r²SCAN run on trigonal Sc₃NbFe₆Al₂ [#156] finished: bulk modulus B0 = 117 GPa
r2SCAN+rVV10 run on monoclinic Ag₂ZnSnS₃ [#6] finished: mass density = 5.77 g/cm³, energy relative to competing phases = 51 meV per atom, crystal binding energy relative to isolated atoms = 3.41 eV per atom, DOS at EF = 0.12 per eV per atom
r2SCAN+rVV10 run on perovskite BaZrS3 [Pnma], (001) surface finished: γ_surf = 0.76 J/m²
r2SCAN+rVV10 run on tetragonal NaCuTe [#129] finished: mass density = 5.37 g/cm³, energy relative to competing phases = 28 meV per atom, crystal binding energy relative to isolated atoms = 3.15 eV per atom
r2SCAN+rVV10 run on monoclinic Li₄ZrO₃(O₂) [#12] finished: formation enthalpy = -2.41 eV per atom
r²SCAN run on CuF2·2H2O [Pna21] finished: mass density = 3.10 g/cm³, energy relative to competing phases = 22 meV per atom, crystal binding energy relative to isolated atoms = 3.60 eV per atom [measured: CuF2(H2O)2 (C2/m): density = 2.93 g/cm³ (298 K, direct density measurement)]
diffusion Monte Carlo on cohesion (with LDA's fixed nodes, against r2SCAN) run on rhombohedral Y₃ScO₆ [#148] finished: diffusion Monte Carlo correction to the cohesive energy = 0.14 eV per atom
r2SCAN+rVV10 run on trigonal Ni₃Ga₂Sb₄ [#164] finished: mass density = 7.50 g/cm³, energy relative to competing phases = 47 meV per atom, crystal binding energy relative to isolated atoms = 3.79 eV per atom, DOS at EF = 0.32 per eV per atom
AMSET (on r2SCAN's bands) run on Cu2MgSnS4 [I-42m], light: sun, lifetime: 1, gap: HSE06, bands: semilocal finished: electron mobility (μe) of the cell's absorber = 516.9 cm2/V·s, μh in the photovoltaic cell = 41.5 cm2/V·s
HSE06 run on BaMnFe4O8 [P-31m] (remark: the magnetic order is undecided) finished: net spin moment = 0.36 μB per atom
r²SCAN run on orthorhombic Pd₇In₅ [#71] finished: net spin moment = 0.00 μB per atom
r²SCAN run on tetragonal Sr₂ScO₃ [#129] finished: volume = 18.5 A^3/atom
r2SCAN+rVV10 run on orthorhombic FeP₃N₆ [#72] finished: maximum local moment m_max = 3.87 μB, net magnetization = 0.55 T
r²SCAN run on tetragonal Mn₂CoGa [#123] finished: maximum local moment m_max = 3.41 μB, net magnetization = 1.87 T, spin polarization ratio at the Fermi energy (absolute value) = 5 %, energy of the lowest non-ferromagnetic order relative to the ferromagnetic state = 60 meV per magnetic atom [measured: Mn2CoGa (F-43m): saturation moment per atom = 0.505 μB (polycrystal, SQUID magnetometry at 5 K in 5 T)]
r²SCAN run on chalcopyrite CuGaSe₂ [#122], (111)-oriented surface (remark: may be polar) finished: γ_surf = 0.59 J/m²
r²SCAN run on monoclinic AlHf₃N₅ [#12] finished: volume = 11.9 A^3/atom
r²SCAN run on rhombohedral Mn₃Al₂ [#146] finished: shear modulus of elasticity = 65 GPa, E-modulus = 154 GPa
r2SCAN+U run on monoclinic K₄Fe₃GaO₈ [#9] finished: stabilisation energy of spiral magnetic order with respect to the lowest-energy collinear order = 6.0 meV per magnetic atom, deviation from collinearity of the nearest mutually rotated spins in the spin spiral = 75 degrees
r²SCAN run on trigonal Sc₃Sn₄B [#162] finished: net spin moment = 0.00 μB per atom
r2SCAN+rVV10 run on ScAg3Sb2 [P4/nmm] finished: mass density = 8.22 g/cm³, energy relative to competing phases = 45 meV per atom, crystal binding energy relative to isolated atoms = 3.55 eV per atom, DOS at EF = 0.22 per eV per atom
r2SCAN+U run on Mn2MoF7 [C2], (111) surface finished: γ_surf = 0.61 J/m²
r²SCAN run on tetragonal ZrVZn [#99] finished: mass density = 6.86 g/cm³, energy relative to competing phases = 31 meV per atom, crystal binding energy relative to isolated atoms = 4.13 eV per atom, DOS at EF = 0.84 per eV per atom
r2SCAN+rVV10 run on monoclinic YBiCo₂Se₅ [#5] finished: net spin moment = 0.00 μB per atom
r²SCAN run on tetragonal CaNi₄Ga₂ [#136], (310)-oriented surface, ISPIN = 1 finished: γ_surf = 1.44 J/m²